crystal	space group	method	remark	result	observed
hauerite (MnS2)	Pa-3	SCAN	-	isotropic shear modulus 40.6 GPa; polycrystalline elastic modulus E 102 GPa; aggregate Poisson's ratio 0.263; elastic stiffness coefficient c11 131 GPa; elastic stiffness coefficient c12 42.4 GPa; elastic stiffness coefficient c13 42.4 GPa	-
cubic trivanadium silicide	-	RPBE	-	isotropic shear modulus 51.2 GPa; polycrystalline elastic modulus E 141 GPa; aggregate Poisson's ratio 0.374; elastic stiffness coefficient c11 234 GPa; elastic stiffness coefficient c12 162 GPa; elastic stiffness coefficient c13 162 GPa	Young's modulus = 213 GPa (ultrasonic), Poisson's ratio = 0.298, C11 = 233.6 GPa (single crystal, 77 K, ultrasonic), C12 = 151 GPa (single crystal, 77 K, ultrasonic)
indium vanadate-III	-	HSEsol	-	isotropic shear modulus 47.5 GPa; polycrystalline elastic modulus E 122 GPa; aggregate Poisson's ratio 0.282; elastic stiffness coefficient c11 228 GPa; elastic stiffness coefficient c12 74.2 GPa; elastic stiffness coefficient c13 82.9 GPa	-
Ti2GaN	P63/mmc	rVV10	-	isotropic shear modulus 107 GPa; polycrystalline elastic modulus E 261 GPa; aggregate Poisson's ratio 0.220; elastic stiffness coefficient c11 292 GPa; elastic stiffness coefficient c12 75.3 GPa; elastic stiffness coefficient c13 97.2 GPa	-
antifluorite Mg2Sn	Fm-3m	r2SCAN+rVV10	-	isotropic shear modulus 36.9 GPa; polycrystalline elastic modulus E 87.8 GPa; aggregate Poisson's ratio 0.190; elastic stiffness coefficient c11 89.7 GPa; elastic stiffness coefficient c12 25.8 GPa; elastic stiffness coefficient c13 25.8 GPa	shear modulus = 34.2 GPa (single crystal, isotropic average of measured single-crystal elastic constants), C11 = 82.4 GPa (sound velocities), C12 = 20.8 GPa
body-centered cubic vanadium	-	r2SCAN+D4	-	isotropic shear modulus 29.6 GPa; polycrystalline elastic modulus E 84.5 GPa; aggregate Poisson's ratio 0.428; elastic stiffness coefficient c11 284 GPa; elastic stiffness coefficient c12 153 GPa; elastic stiffness coefficient c13 153 GPa	shear modulus = 47 GPa (bcc), Young's modulus = 131 GPa (bcc, average), Poisson's ratio = 0.365 (bcc), C11 = 232 GPa (bcc), C12 = 120 GPa (single crystal, 298 K)
spinel CdCr2Se4	Fd-3m	optB88-vdW	-	isotropic shear modulus 24.2 GPa; polycrystalline elastic modulus E 65.0 GPa; aggregate Poisson's ratio 0.342; elastic stiffness coefficient c11 89.4 GPa; elastic stiffness coefficient c12 58.3 GPa; elastic stiffness coefficient c13 58.3 GPa	-
PbAlO(BO3)	Pnma	PBE+D3	-	isotropic shear modulus 48.1 GPa; polycrystalline elastic modulus E 121 GPa; aggregate Poisson's ratio 0.255; elastic stiffness coefficient c11 82.6 GPa; elastic stiffness coefficient c12 34.6 GPa; elastic stiffness coefficient c13 85.4 GPa	-
rock-salt barium sulfide	Fm-3m	DFT (r2SCAN)	-	isotropic shear modulus 25.9 GPa; polycrystalline elastic modulus E 65.1 GPa; aggregate Poisson's ratio 0.256; elastic stiffness coefficient c11 98.5 GPa; elastic stiffness coefficient c12 17.6 GPa; elastic stiffness coefficient c13 17.6 GPa	-
wulfenite (PbMoO4)	I41/a	r2SCAN+D3	D3 may have made this false	isotropic shear modulus 27.3 GPa; polycrystalline elastic modulus E 73.3 GPa; aggregate Poisson's ratio 0.341; elastic stiffness coefficient c11 116 GPa; elastic stiffness coefficient c12 73.0 GPa; elastic stiffness coefficient c13 55.0 GPa	shear modulus = 25 GPa (wulfenite, single crystal, 298 K, isotropic average), Young's modulus = 66 GPa, Poisson's ratio = 0.342 (298 K, Hill average from single-crystal elastic constants, ultrasonic pulse), C11 = 108 GPa (experiment of Gabrielyan 1975), C12 = 63 GPa (wulfenite, single crystal, 298 K), C13 = 53 GPa (ultrasound velocities)
Nb2CAs MAX phase	-	r2SCANh	-	isotropic shear modulus 141 GPa; polycrystalline elastic modulus E 350 GPa; aggregate Poisson's ratio 0.240; elastic stiffness coefficient c11 372 GPa; elastic stiffness coefficient c12 121 GPa; elastic stiffness coefficient c13 160 GPa	-
monoclinic boron carbide (B4C)	Cm	HSEsol	-	isotropic shear modulus 214 GPa; polycrystalline elastic modulus E 502 GPa; aggregate Poisson's ratio 0.173	B4C (R-3m): Young's modulus = 448 GPa (293 K); B4C (phase not stated): shear modulus = 190 GPa (ceramic, 298 K, dense single-phase), Poisson's ratio = 0.2 (ceramic, 298 K, dense single-phase)
antiferroelectric orthorhombic lead hafnate	-	r2SCAN+D3	-	isotropic shear modulus 80.9 GPa; polycrystalline elastic modulus E 204 GPa; aggregate Poisson's ratio 0.259; elastic stiffness coefficient c11 212 GPa; elastic stiffness coefficient c12 94.4 GPa; elastic stiffness coefficient c13 66.6 GPa	-
galenobismutite (Bi2PbS4)	-	optB88-vdW	-	isotropic shear modulus 24.5 GPa; polycrystalline elastic modulus E 62.6 GPa; aggregate Poisson's ratio 0.279; elastic stiffness coefficient c11 61.5 GPa; elastic stiffness coefficient c12 33.5 GPa; elastic stiffness coefficient c13 24.4 GPa	-
rock-salt europium(II) sulfide	Fm-3m	r2SCANh	-	isotropic shear modulus 38.9 GPa; polycrystalline elastic modulus E 93.4 GPa; aggregate Poisson's ratio 0.201; elastic stiffness coefficient c11 131 GPa; elastic stiffness coefficient c12 12.4 GPa; elastic stiffness coefficient c13 12.4 GPa	C11 = 130 GPa (ultrasonic velocity), C12 = 11 GPa (cubic, 77 K)
hexagonal Bi2Ge3O9	P6_3/m	r2SCAN0	-	isotropic shear modulus 36.7 GPa; polycrystalline elastic modulus E 88.1 GPa; aggregate Poisson's ratio 0.199; elastic stiffness coefficient c11 114 GPa; elastic stiffness coefficient c12 12.6 GPa; elastic stiffness coefficient c13 28.5 GPa	-